First-principles data

crystal  space group  system  method  remark  result  measured
zirconium carbosulfide MAX phase(11-20) surface  #194  t_film = 6.8 Å  r²SCAN  doubtful: it includes the strain energy of another functional's geometry  surface formation energy 2.37 J/m^2  -
hexagonal palladium(II) selenide  #194  -  r²SCAN  doubtful: it includes the strain energy of another functional's geometry  E_f -0.29 eV/atom  -
orthorhombic HfTi3O8  #65  -  SevenNet-l3i5 (machine-learned potential)  -  E_f -3.13 eV/atom  -
MgZn3O4  Pm-3m  neutral F interstitial, 32-atom cell, from the pure elements  SevenNet-0 (machine-learned potential)  -  energy of formation 0.80 eV  -
tetragonal CoNiSi4(101) surface  #123  t_film = 6.2 Å  WC  doubtful: it includes the strain energy of another functional's geometry  surface formation energy 1.54 J/m^2  -
orthorhombic YCo3Ni2  #65  -  GGA-PBEsol  doubtful: the cell and its end members may not have kept one structure  mixing energy relative to YNi5 and YCo5 in the P6/mmm structure 34.84 meV atom⁻¹  -
Hf2Te3S3  -  free-standing 2D crystal, at an in-plane biaxial strain of +1%  GGA-PBEsol  -  unit-cell parameter a 3.713 Å; cell parameter along the b axis 5.962 Å; out-of-plane distance between the outermost atoms 6.421 Å  -
orthorhombic Fe5PtNi4(110) surface  #47  t_film = 8.4 Å  r²SCAN  -  net spin moment 1.82 μB per atom  -
monoclinic HfTiGe2Si2  #5  -  PET-OMat-S (machine-learned potential)  without LO-TO splitting  maximum zone-center phonon frequency (no LO-TO splitting) 347 cm-1  -
orthorhombic Zr2HfTiO8  #71  -  LDA  -  E_f -3.72 eV/atom  -
Ta3B2  -  thin (100)-oriented layer, thickness ~9 Å, Mo replacing the outermost Ta atoms  GGA-PBE  -  workfunction 4.38 eV  -
Nb4AlTe8  F-43m  (001) surface, 11.2 Å film  GGA-PBE  -  workfunction 4.72 eV  -
trigonal CrCdSTe(11-20) surface  #156  t_film = 7.6 Å  GGA-PBE  -  EA 4.35 eV  -
trigonal W4S7Te  #156  -  GFN1-xTB (tight binding)  -  theoretical largest gap near E_F 0.790 eV; theoretical E_gap (HOMO-LUMO) 0.790 eV  -
trigonal GeSi4C  #156  -  revPBE  -  density of electronic states g(E) within roughly 0.4 eV on either side of the Fermi level 0.065 states/eV per atom  -
gamma-molybdenum monocarbide  #187  -  GGA-PBEsol  -  unit-cell parameter a 2.893 Å; lattice parameter c 2.808 Å  a = 2.901, c = 2.786 Å (hexagonal, diffraction database reference)
O3-NaRhO2  -  neutral Rh on the Na site, biaxially strained by -3% in the (0001) plane, cell of 28 atoms  HSE06@PBE  -  theoretical largest gap near E_F 2.667 eV; theoretical E_gap (HOMO-LUMO) 2.667 eV; total spin moment m_s of the cell 2 Bohr magnetons; largest on-site spin moment 1.409 Bohr magnetons  undoped NaRhO2 (R-3m): band gap 1.8 eV (298 K, UV-vis diffuse reflectance)
cubic magnesium sulfide  #216  -  LDA  -  volume 22.4 Å3/atom  MgS (Fm-3m): volume 17.61 Å³/atom (diffraction)
MgY  P-6m2  neutral Y vacancy (next to 3 Mg and 9 Y), 24-atom cell  MS2  -  density of electronic states g(E) within roughly 0.4 eV on either side of the Fermi level 0.997 states/eV per atom  -
trigonal BaSrHgAs2  #156  -  GGA-PBE  doubtful  density of electronic states g(E) within roughly 0.2 eV on either side of the Fermi level 0.099 states/eV per atom  -
trigonal PbSiGe2  #156  neutral vacancy on the Ge sublattice (next to 1 Pb and 3 Si), cell size N_atoms = 32  r²SCAN  -  average outward relaxation of the first-neighbor shell around the defect -0.513 Å; maximum atomic displacement in the host lattice 2.140 Å  -
TiSiN2O  P21  -  LDA  -  mean electronic dielectric constant ε_∞ 4.819; directionally averaged long-wavelength refractive index 2.195  -
ferroelectric orthorhombic zirconium dioxide(100) surface  -  t_film = 7.9 Å  HSE06@PBE  doubtful: the cells may differ in a second way, such as a distortion that only some of them made, so their differences needn't come from the stated change  E_vac − E_VBM 8.53 eV  -
orthorhombic silver sulphide  #63  neutral vacancy on the S sublattice, biaxially strained by -2.4% in the (001) plane, cell of 24 atoms  GGA-PBEsol  -  average outward relaxation of the first-neighbor shell around the defect -0.555 Å; maximum atomic displacement in the host lattice 1.340 Å  -